We ran r2SCAN on Li2MgI4 (Cmmm) and found that its V/N is 30.8 Å^3/atom.

When nitronium nitrate (N2O5) (P63/mmc) (at 1 GPa) is calculated with G0W0+BSE (remark: doubtful: the reference from which the result counts may be unsound), the exciton binding energy (lowest direct state) is 1.819 eV.

We ran AM05 on CaLaGeSn (Amm2) (remark: doubtful: it includes the strain energy of another functional's geometry) and found that its heat of formation is -0.71 eV per atom.

We ran PBEsol on LaY4ScO9 (Cm) and found that its V/N is 13.5 Å^3/atom.

When BeLi2GeSe4 (Ama2) is calculated with MACE-MPA-0 (machine-learned potential) (remark: doubtful: it relaxed to a cell whose proportions differ from the given one's by over 8%), the V/N is 23.7 Å^3/atom.

When UMn2Ge2 (I4/mmm) (under biaxial strain of +3.6% in the (001) plane) is calculated with HISS, the magnetization M is 2.27 Bohr magnetons per atom. In experiments on UMn2Ge2 (I4/mmm), the net moment is 1.2 μB/atom (roughly, at a low temperature, by pulsed-field magnetisation, on a single crystal).

When UV2 (Fd-3m) is calculated with PBEsol, the bulk modulus B0 is 161 GPa.

We ran r²SCAN+D3(BJ)-ATM on CdSbO2Cl (C2/m) and found that its me* is 0.59 m₀.

When Ta3Ni4 (I4/mmm) (under uniaxial strain of -1% in the [100] direction) is calculated with MACE-MPA-0 (machine-learned potential), the ΔE vs. the undeformed cell is 0.475 meV per atom and the σ (uniaxial, tension positive) is -1.075 GPa.

We ran HSE06 on Ba3Cu6SiGe2 (C2/m) (C2/m-ordered, unlike-pair fraction 56%) and found that its electronic density of states near the Fermi level (within about 0.4 eV) is 0.325 states/eV per atom.

When Hf3MoC4 (I4/mmm) is calculated with HISS, the electronic density of states near the Fermi level (within about 0.2 eV) is 0.260 states/eV per atom.

When BaSnCl4 (P4/mmm) is calculated with LDA, the calculated minimum direct energy gap is 3.256 eV.